DFT results

When Lu₃CuO₆ [P1̄] is calculated with DFT (r2SCAN), the electron effective mass is 1.67 m_e.
When NbV4Rh [F-43m] (-1.5% uniaxial strain along [001]) is calculated with DFT (r2SCAN), the volume is 14 Å³/atom.
When Co2Pt2PdNi [P4mm] (-1.5% biaxial strain in the (001) plane) is calculated with mBEEF, the magnetic moment is 1.0 μB/atom.
We ran sX-LDA on CeNF [R-3m] and found that its calculated band gap is 2.3 eV.
We ran hybrid DFT (HSE06) on AlAu₃O₆ [C2/m] and found that its shortest distance from Al to its first shell of neighbours is 1.888 Å and its longest distance from Al to its first shell of neighbours is 1.958 Å.
When YFeC2 [Cc] is calculated with PET-OMat-S (machine-learned potential), the volume is 12 Å³/atom.
When Bi₂S₂Se [R3̄m] is calculated with PET-OMat-S+D3(BJ) (machine-learned potential) (remark: without LO-TO splitting), the highest zone-center phonon is 258 cm-1.
We ran PET-OMat-S (machine-learned potential) on SrCaIr₃Rh [R3̄m] (R3̄m-ordered, unlike-pair fraction 75%) and found that its formation energy is -0.3 eV/atom.
We ran HSE06+D3 on MoSe₂ (molybdenum diselenide) [P6̄m2] (pressurized to 2 GPa) and found that its calculated smallest direct gap is 2.032 eV and its hole mass (harmonic mean over directions) is 0.914 m_e. In experiments on MoSe2 (P63/mmc), the hole mass is 0.6 m_e (monolayer, 80 K, micro-ARPES). In experiments on MoSe2 (P63/mmc) at ambient pressure, the smallest direct gap is 1.57 eV (300 K, A exciton transition energy, exciton binding not added).
When SmPt₂Zn₂ [P4/mmm] is calculated with MACE-MPA-0 (machine-learned potential), the shear modulus (Hill average) is 32.25 GPa, the Young's modulus (Hill average) is 87.68 GPa, the elastic constant C11 is 142.2 GPa, the elastic constant C12 is 55.87 GPa, the elastic constant C13 is 99.12 GPa and the elastic constant C33 is 185.8 GPa.
We ran AM05 on ordered Ca₀.₅Ba₀.₅InCl₃ [R3] (fixed CaIn₂PbCl₆ cell) and found that its electron effective mass is 1.03 m_e.
We ran MACE-MPA-0 (machine-learned potential) on HfTa₂VC₃ [R3m] and found that its lowest optical phonon at the zone centre (negative if imaginary) is 80.49 cm⁻¹.
When Ti₄TaCrC₄ [P3m1] is calculated with HISS, the density of states within about 0.2 eV of the Fermi level is 0.286 states/eV per atom and the spin polarisation near the Fermi level is 18.85 %.
When Sb₄Te₂S [R3̄m] is calculated with DFT (LDA), the lowest optical phonon at the zone centre (negative if imaginary) is 39.27 cm⁻¹.
When MgSiO3 [P21/c] (+3% biaxial strain in the (100) plane, other dimensions held) is calculated with DFT (r2SCAN), the electron effective mass is 0.44 m_e.
When Eu₂Zn₇Al [P4̄m2] ([110] axis strained uniaxially by -1%) is calculated with DFT (r2SCAN), the volume is 19 Å³/atom.
We ran DFT (r2SCAN) on Ag₅BiO₅ [C2/m] (+1.6% isotropic strain within the (001) plane) and found that its volume is 15 Å³/atom.
When ordered Ga₀.₆Al₀.₄P₀.₈Sb₀.₂ [R3m] (-1.5% isotropic strain within the (112̄0) plane) is calculated with DFT (PBEsol), the energy relative to the unstrained cell is 4.529 meV/atom and the mean in-plane stress, positive in tension is -2.232 GPa.
We ran DFT (PBEsol) on ordered In₀.₅Al₀.₂₅Ga₀.₂₅Se [P1] and found that its calculated smallest direct gap is 0.785 eV.
When Hf₃NbO₈ [Cmmm] (ε = +4.5% along [010], all other strain components zero) is calculated with DFT (PBEsol), the density of states within about 0.4 eV of the Fermi level is 0.408 states/eV per atom, the energy relative to the unstrained cell is 32.40 meV/atom and the uniaxial stress, positive in tension is 21.48 GPa.
We ran DFT (PBEsol) on CoAu₄Mg₃ [I4/mmm] and found that its formation energy is -0.4 eV/atom.
When cubic Laves phase ZrCr₂ (-1.5% isotropic strain within the (111) plane) is calculated with DFT (r2SCAN), the density of states within about 0.2 eV of the Fermi level is 0.612 states/eV per atom, the energy relative to the unstrained cell is 5.201 meV/atom and the mean in-plane stress, positive in tension is -3.908 GPa.
When MgZr2Pt4Zn [R-3m] (R-3m order with 50% unlike pairs) is calculated with DFT (PBEsol), the density of states within about 0.4 eV of the Fermi level is 0.478 states/eV per atom and the energy relative to the R-3m order with 100% unlike pairs is 37.20 meV/atom.
When RuN₃O₃I [P6₃mc] is calculated with mTASK (remark: doubtful), the hole mass (harmonic mean over directions) is 4.346 m_e.
When Ir2Pd2CoNi3Si4 [Fmm2] (+0.75% shear strain between [010] and [100]) is calculated with DFT (r2SCAN), the mean distance to the nearest neighbour is 2.303 Å, the shortest distance from Co to its first shell of neighbours is 2.236 Å and the longest distance from Co to its first shell of neighbours is 2.483 Å.
When C₅H₉NSe₃S [P1] is calculated with SCAN (remark: doubtful: it includes the strain energy of another functional's geometry), the formation energy is 0.0 eV/atom.
When WMo2S2Se4 [Cm] is calculated with rev-vdW-DF2, the volume is 20 Å³/atom.
We ran SevenNet-l3i5 (machine-learned potential) on NaLi3Ta4O12 [Im-3] and found that its formation energy is -2.7 eV/atom.
We ran DFT (PBEsol) on Ga₂B₃N₃P₂ [I4̄m2] (pressurized to 3 GPa) and found that its calculated band gap is 0.0 eV.
We ran mBJ on CsSbN₂ [Fd3̄m] (remark: doubtful) and found that its hole mass (harmonic mean over directions) is 1.660 m_e.
We ran DFT (PBEsol) on TiAu₆Sn [C2/m] (+1.5% isotropic strain within the (001) plane) and found that its volume is 18 Å³/atom.
We ran DFT (PBEsol) on Ti2CrN3 [I4/mmm] (-2.25% biaxial strain in the (001) plane) and found that its lattice constant a is 2.887 Å, its lattice constant c is 12.57 Å, its density is 6.014 g/cm³, its mean distance to the nearest neighbour is 2.016 Å, its shortest distance from Ti to its first shell of neighbours is 1.989 Å and its longest distance from Ti to its first shell of neighbours is 2.205 Å.